At the WC level, Co substituting for Ni (Co_Ni) in tetragonal NiPdFe2 [P4/mmm] (12.5% Co doping) shows a mean density of states in a window of roughly ±0.4 eV centred on EF of 0.807 states/eV per atom, a spin polarization near the Fermi level of -37.88 %, a net spin magnetisation per cell of 52.07 μ_B and a maximum atom-resolved spin moment of 2.762 μ_B.
Measurements on FeNi (P4/mmm) find a volume of 11.49 Å³/atom (diffraction). At the GGA-PBEsol level, monoclinic FeNi [C2] shows a cell volume per atom of 11 Å³ per atom.
At the GGA-PBEsol level, anosovite-type tantalum(V) nitride(001) (10.2 Å thick) shows a CBM depth below vacuum of 3.6 eV.
At the PBEsol+D3 level, monoclinic GaAlAg2As2I2(100) [C2] (12.3 Å thick) shows a CBM depth below vacuum of 4.0 eV.